Simulation summary

When Ti2Sn (space group P6_3/mmc, hexagonal) is calculated with r2SCAN, the density of states N(E) averaged over approximately E_F ± 0.4 eV is 0.774 states/eV per atom.
When a neutral nickel vacancy defect (site 2 of 2) in Ni6InSb (space group P-6m2, hexagonal) (24-atom cell) is calculated with HSE06, the density of states N(E) averaged over approximately E_F ± 0.4 eV is 0.470 states/eV per atom.
When a copper atom occupying a silver lattice site (next to 12 Ag) in Ag2Al (space group P4/nmm, tetragonal) (1 in 16) is calculated with r2SCAN (remark: doubtful), the density of states N(E) averaged over approximately E_F ± 0.4 eV is 0.352 states/eV per atom.
We ran PBEsol on a calcium atom occupying a strontium lattice site in SrCuAl2 (space group R-3m, rhombohedral) (1 in 8) and found that its density of states N(E) averaged over approximately E_F ± 0.4 eV is 0.576 states/eV per atom.
When Ni2Pt2Al3Si5 (space group Fmm2, orthorhombic) is calculated with OFR2 (remark: doubtful), the density of states N(E) averaged over approximately E_F ± 0.4 eV is 0.252 states/eV per atom.
When a phosphorus atom occupying a sulfur lattice site (next to 1 Mo and 2 W) in SnW2MoS8 (space group Pmm2, orthorhombic) (1 in 16) is calculated with rVV10, the density of states N(E) averaged over approximately E_F ± 0.4 eV is 0.312 states/eV per atom.
We ran r2SCAN on a zinc atom occupying a cobalt lattice site in ZrCo2BSi (space group I4mm, tetragonal) (1 in 10) and found that its density of states N(E) averaged over approximately E_F ± 0.4 eV is 0.505 states/eV per atom.
We ran PBEsol on Ag3Te (space group Pm-3m, cubic) (remark: doubtful) and found that its density of states N(E) averaged over approximately E_F ± 0.4 eV is 0.215 states/eV per atom.
We ran r2SCAN+SOC on the neutral zinc self-interstitial in Y4Au3Zn (space group Pmm2, orthorhombic) (32-atom cell) and found that its density of states N(E) averaged over approximately E_F ± 0.4 eV is 0.687 states/eV per atom.
We ran rMS-RPBEl on an yttrium atom occupying a lanthanum lattice site in La2Pt6PdB (space group R-3m, rhombohedral) (1 in 8) and found that its density of states N(E) averaged over approximately E_F ± 0.4 eV is 0.531 states/eV per atom.
We ran PBEsol on Ta5B2Ge (space group I4/mcm) and found that its density of states N(E) averaged over approximately E_F ± 0.4 eV is 0.342 states/eV per atom.
When neutral oxygen in an interstitial position in YNi3Zn2 (space group Cmmm, orthorhombic) (36-atom cell) is calculated with HSE06, the density of states N(E) averaged over approximately E_F ± 0.4 eV is 0.415 states/eV per atom.
We ran WC on NbMoO5 (space group P4/nmm) and found that its density of states N(E) averaged over approximately E_F ± 0.4 eV is 0.300 states/eV per atom.
We ran r2SCAN+rVV10 on a copper atom occupying a zinc lattice site (8-fold site) in Ca5Zn3 (space group Fmmm, orthorhombic) (1 in 12) and found that its density of states N(E) averaged over approximately E_F ± 0.4 eV is 0.792 states/eV per atom.
We ran N12 on Bi3Te4 (space group C2/m, monoclinic) and found that its density of states N(E) averaged over approximately E_F ± 0.4 eV is 0.437 states/eV per atom.
We ran PBEsol on Mn substituting for Ti (site 2 of 3) in Ti5Ru6Zn (space group C2/m) (1 in 10) and found that its density of states N(E) averaged over approximately E_F ± 0.4 eV is 0.517 states/eV per atom, its near-E_F spin polarization is 5.35 %, its net spin magnetisation per cell is 2.231 μB and its maximum spin magnetic moment on a single atom is 2.563 μB.
We ran HSE12s+SOC on a lead atom occupying a zirconium lattice site (15-fold site) in Zr3AlS (space group Cmcm, orthorhombic) (1 in 18) and found that its density of states N(E) averaged over approximately E_F ± 0.4 eV is 0.455 states/eV per atom.
We ran PBEsol on a neutral Sc vacancy (next to 8 Mg and 6 Sc) in CaMg5Sc4 (space group P4/mmm) (40-atom cell) and found that its density of states N(E) averaged over approximately E_F ± 0.4 eV is 1.090 states/eV per atom.
When U2AsN2 (space group P-3m1, trigonal) is calculated with AM05+SOC, the density of states N(E) averaged over approximately E_F ± 0.4 eV is 1.421 states/eV per atom, the maximum spin magnetic moment on a single atom is 0.976 μB and the largest single-atom μ_orb (magnitude) is 1.535 μB. Measurements on it find an ordered moment of 1.6 μB (for U, 4 K, neutron diffraction).
When Al substituting for Ge (6-fold site) in TiV3C2Ge2 (space group P3m1) (1 in 8) is calculated with PBEsol, the density of states N(E) averaged over approximately E_F ± 0.4 eV is 0.596 states/eV per atom.
When In5Bi2Te (space group Fmm2, orthorhombic) is calculated with HSE06, the density of states N(E) averaged over approximately E_F ± 0.4 eV is 0.388 states/eV per atom.
We ran r2SCAN on a boron atom occupying a carbon lattice site (5-fold site) in Ti2Al2Hf2C5 (space group R-3m, rhombohedral) (1 in 15) and found that its density of states N(E) averaged over approximately E_F ± 0.4 eV is 0.180 states/eV per atom.
When a zirconium atom occupying a tantalum lattice site in TaPt2Pd (space group Pmmn, orthorhombic) (1 in 8) is calculated with rev-vdW-DF2, the density of states N(E) averaged over approximately E_F ± 0.4 eV is 0.475 states/eV per atom.
We ran HISS on a neutral copper vacancy defect (13-fold site) in HfTi3Cu2 (space group P4mm, tetragonal) (24-atom cell) and found that its density of states N(E) averaged over approximately E_F ± 0.4 eV is 0.448 states/eV per atom.
We ran AM05 on RuRh7Pt4 (space group P-3m1, trigonal) and found that its density of states N(E) averaged over approximately E_F ± 0.4 eV is 1.405 states/eV per atom.
When a neutral Mg-on-Ti antisite (site 3 of 3) in MgTi5Ni6 (space group C2/m) (24-atom cell) is calculated with WC, the density of states N(E) averaged over approximately E_F ± 0.4 eV is 0.889 states/eV per atom.
When a neutral Ni vacancy (11-fold site) in FeNi5P (space group P4/mmm) (28-atom cell) is calculated with GAM, the density of states N(E) averaged over approximately E_F ± 0.4 eV is 0.586 states/eV per atom, the near-E_F spin polarization is -34.23 %, the net spin magnetisation per cell is 19.88 μB and the maximum spin magnetic moment on a single atom is 3.256 μB.
When a neutral silver vacancy defect (site 1 of 5) in MgAg12Sn3 (space group P4/mmm, tetragonal) (32-atom cell) is calculated with revTPSS, the density of states N(E) averaged over approximately E_F ± 0.4 eV is 0.329 states/eV per atom.
When neutral carbon in an interstitial position in Sc4Ru3Co (space group I4/mmm, tetragonal) (32-atom cell) is calculated with r2SCAN+rVV10+SOC (remark: doubtful), the density of states N(E) averaged over approximately E_F ± 0.4 eV is 0.630 states/eV per atom.
When a germanium atom occupying an aluminum lattice site in nickel(II) aluminate spinel (1 in 16) is calculated with r2SCAN (remark: doubtful: the cells may be in different spin or electronic states, so their differences needn't come from the stated change), the density of states N(E) averaged over approximately E_F ± 0.4 eV is 0.134 states/eV per atom and the maximum spin magnetic moment on a single atom is 1.631 μB.
When Li substituting for Pd in Pd6Cu2B (space group Fm-3m) (1 in 24) is calculated with r2SCAN (remark: doubtful), the density of states N(E) averaged over approximately E_F ± 0.4 eV is 0.457 states/eV per atom.
When RuCoNiAl (space group I-4m2, tetragonal) is calculated with HSE06, the density of states N(E) averaged over approximately E_F ± 0.4 eV is 0.299 states/eV per atom, the near-E_F spin polarization is -14.61 % and the maximum spin magnetic moment on a single atom is 2.248 μB.